Computed values

Calculations on a tetragonal AlVO₄(1 0 0) slab (I4̄m2) (film thickness 7.4 Å) with PET-OMat-S (machine-learned potential) yield a surface energy of 0.27 J/m².
Calculations on a monoclinic Ga₃P₂As(0 1 0) slab (Cm) (film thickness 17.5 Å) with PBE0@PBE yield an ionization energy of 5.87 eV.
Calculations on a neutral vacancy on the N sublattice (VN) (site 3 of 3) in trigonal HfZr₂N₃ (P3̄m1) (36-atom supercell) with GGA-PBE yield a density of states within about 0.4 eV of the Fermi level of 0.324 states/eV per atom.
Calculations on P substituting for Ge (site 6 of 6) in SiGe (P1) (1 in 24) with LDA (remark: doubtful: it includes the strain energy of another functional's geometry) yield a substitution energy of 0.17 eV.
Calculations on a neutral vacancy on the Fe sublattice (VFe) in rhombohedral FeBr₃ (R3̄) ((0001)-oriented, in-plane biaxial strain of -2.4%, supercell size 32 atoms) with rVV10 yield a mean outward shift of the defect site's first shell of neighbours of 0.025 Å and a largest shift of a host atom of 0.231 Å.
With GGA-PBEsol, we obtain for a neutral Li interstitial in GaAlAs2 (P1) (36-atom cell) a largest shift of a host atom of 0.062 Å.
Calculations on a rutile HfO₂(0 0 1) slab (film thickness 8.1 Å) with HSE06@PBE yield an electron affinity of 1.73 eV. In the lab, HfO2 (phase not stated) shows an electron affinity of 2.5 eV.
Calculations on a neutral Ti-on-Ta antisite in TiTaSi4 (F222) (36-atom cell) with WC yield a density of states within about 0.4 eV of the Fermi level of 0.282 states/eV per atom.
With r2SCAN+SOC, we obtain for HfTiN (Cmmm) (remark: doubtful: it includes the strain energy of another functional's geometry) a formation energy of -1.40 eV per atom.
Calculations on the (1 1 0) face of orthorhombic tridymite (SiO₂) (C222₁) (film thickness 4.4 Å) with LDA yield an ionization energy of 8.62 eV. In experiments on SiO2 (amorphous), the ionisation energy is 9.4 eV.
With GGA-PBE, we obtain for a neutral vacancy on the K sublattice (VK) in cubic KRbAgAlF₆ (F4̄3m) (40-atom supercell) a calculated widest gap near the Fermi level of 3.705 eV and a calculated gap between filled and empty levels of 0.000 eV.
With GGA-PBE, we obtain for the (11-20) surface of ScInN2 (R-3m) (8.1 Å film) (remark: doubtful: it includes the strain energy of another functional's geometry) a surface energy of 1.97 J/m².
With r²SCAN, we obtain for a neutral vacancy on the C sublattice (VC) in tetragonal ZrTiHf₂C₂N₂ (P4/mmm) (32-atom supercell) a density of states within about 0.4 eV of the Fermi level of 0.286 states/eV per atom.
With PET-OMat-S+D3(BJ) (machine-learned potential), we obtain for a 2D slab of trigonal CuInP₂Se₆ (P3̄1c) (2-layer) a cleavage energy of 0.28 J/m².
Calculations on trigonal Mg₂ZnS₃ (P3̄m1) with GGA-PBEsol yield a volume of 16.8 Å³ per atom.
Calculations on an orthorhombic SiSn(1 0 0) slab (Imm2) (4.2 Å slab, dangling bonds saturated with H) with GGA-PBEsol yield an ionization energy of 4.92 eV.
Calculations on a neutral W self-interstitial (Wᵢ) in hexagonal NbWS₄ (P6̄m2) (24-atom supercell) with LDA (remark: doubtful) yield a density of states within about 0.4 eV of the Fermi level of 0.360 states/eV per atom.
Calculations on a trigonal NiCoS₂(101̄0) slab (P3̄m1) (film thickness 8.7 Å) with LDA (remark: doubtful: it includes the strain energy of another functional's geometry) yield a surface energy of 0.83 J/m².
Calculations on a rhombohedral In₂Ga₂PAs₃(112̄0) slab (R3m) (film thickness 6.1 Å) with LDA yield an electron affinity of 5.00 eV.
With GGA-PBE, we obtain for a neutral vacancy on the Sr sublattice (VSr) in tetragonal SrSnP (P4/nmm) (24-atom supercell) (remark: doubtful: the average over energy may be far from the value at the Fermi level itself, and can even change the other way) a density of states within about 0.4 eV of the Fermi level of 0.308 states/eV per atom.
Calculations on a 2D slab of MoO₃ with HSEsol yield an ionization energy of 9.68 eV.
Calculations on the (0001) surface of dhcp Co (P63/mmc) (6.0 Å film) with GGA-PBEsol yield a surface energy of 2.56 J/m². Measurements on Co (phase not stated) find a mean surface energy of 2.282 J/m² (high temperature, printed temperature unit doubtful).
With GGA-PBE, we obtain for neutral H at an interstitial site (Hᵢ) in cubic PbGe (F4̄3m) (32-atom supercell) (remark: doubtful: the k-mesh, or the interpolation on it, may be too coarse) a density of states within about 0.4 eV of the Fermi level of 0.171 states/eV per atom.
Calculations on the (100) surface of CuGaO2 (Pna21) (8.0 Å film) with r²SCAN yield a calculated band gap of 0.61 eV. In experiments on bulk CuGaO2 (Pna21), the band gap is 1.47 eV (powder, diffuse reflectance absorption edge).